DFT results

ordered TiSe1.5Te0.5 in P-6m2
functional: HSE06+D3(BJ)
remark: doubtful: it includes the strain energy of another functional's geometry
ΔHf: -1.0 eV atom⁻¹

Ba2SnTiO6 in Fm-3m, -4.5% uniaxial strain along [110]
functional: QSGW
calculated Eg: 5.8 eV

AlIn2Mn5 in I4/mmm
functional: MACE-MPA-0 (machine-learned potential)
remark: doubtful: it relaxed to a cell whose proportions differ from the given one's by over 8%
lowest zone-center optical phonon frequency (negative if imaginary): 100.3 cm-1

Bi3S3O2 in I4/mmm, under an applied pressure of 3 GPa
functional: GW (G0W0@HSE06)
calculated Eg: 0.8 eV

FeSc4SeS2 in P2/m
functional: HSE06
ΔHf: -1.3 eV atom⁻¹

LuSbO4 in I41/a
functional: HSE06
calculated Eg: 4.3 eV

C2H4N4 in P21/c
functional: r2SCAN+D3(BJ)
lattice parameter b: 12.14 angstrom
c-axis length: 9.141 angstrom
density: 1.375 g cm⁻³
mean nearest-neighbour distance: 1.112 angstrom
angle β between the conventional lattice vectors a and c: 90.80 degrees
shortest H nearest-neighbour distance: 1.027 angstrom
experiment: a = 3.787, b = 12.409, c = 9.118 Å (single crystal, 200 K, single-crystal X-ray diffraction, on the paper's own axes)

Ni4PtPdB2 in Amm2, +1.6% isotropic strain within the (001) plane
functional: HSE06
remark: doubtful: it relaxed to a cell whose proportions differ from the given one's by over 8%
atomic volume: 10 Å³ per atom

HgZnTe2 in P3m1
functional: LDA
ΔHf: -0.3 eV atom⁻¹

Al2Zn2Ti2Hf in C2/m
functional: PBEsol
ΔHf: -0.3 eV atom⁻¹

BaTiSe3 (barium titanium selenide) in P3m1, sheared by +1.5% between the [0001] and [11-20] axes
functional: PBEsol
remark: without LO-TO splitting
highest Γ-point phonon frequency: 295 cm-1

ZnCo2Y3 in P4/mmm
functional: HSE06
remark: doubtful
atomic volume: 22 Å³ per atom

TiSi2O6 in C222
functional: PBEsol
calculated minimum direct band gap: 4.262 eV

Cu4CdBaO6 in Pmm2
functional: SevenNet-0 (machine-learned potential)
lowest zone-center optical phonon frequency (negative if imaginary): 47.70 cm-1

Al2CoPd2MnTi2 in P-4m2
functional: PBEsol+DMFT
max. long-lived d moment (PM state): 0.424 μ_B
max. d-shell μ_inst: 1.874 μ_B
effective mass enhancement: 1.411

SrZn7O8 in P3m1
functional: rigid-ion Morse (force field)
elastic stiffness coefficient c44: 30.11 GPa
ν_VRH: 0.402
aggregate compressional wave velocity VP: 5.345 km s⁻¹
polycrystalline shear wave velocity: 2.162 km s⁻¹
ΘD (elastic): 312.4 K

MgCN2 in R-3m, -0.5% biaxial strain in the (11-20) plane
functional: LDA
atomic volume: 10 Å³ per atom

NbBiCa2O6 in C2/m
functional: MACE-MPA-0 (machine-learned potential)
ΔHf: -2.6 eV atom⁻¹

ordered GaTe0.25Se0.75 in P63mc
functional: LDA
calculated Eg: 0.4 eV

Al3In3PSb5 in Pmm2, lattice fixed to that of In3Ga3PSb5
functional: PBEsol
mean nearest-neighbour distance: 2.846 angstrom
average distance from the Al site to its first coordination shell: 2.952 angstrom

Ga2AgCuMn4 in Pm
functional: PET-OMat-S (machine-learned potential)
ΔHf: 0.0 eV atom⁻¹

SrSnZr2O6 in R3
functional: PBEsol
static k value: 19

CsICl6 in R-3
functional: PBEsol+D3(BJ)
hole effective mass (harmonic mean over directions): 2.038 mₑ
median energy of optical transitions: 4.481 eV

BaBi2Se6 in P-31m
functional: MACE-MPA-0 (machine-learned potential)
atomic volume: 34 Å³ per atom